Simulation summary

tetragonal Al2InAs3 in I-4m2; DFT-PBEsol; volume per atom: 24.5 Å3/atom
ZrSiC2 in R3m, +2.25% uniaxial strain along [0001]; DFT-PBEsol; volume per atom: 13.3 Å3/atom
K2Pt in Fm-3m; DFT-PBE; volume per atom: 37.6 Å3/atom
rock-salt ZrC in Fm-3m; DFT-PBEsol; volume per atom: 12.7 Å3/atom [expt.: volume = 12.98 Å³/atom (298 K, diffraction)]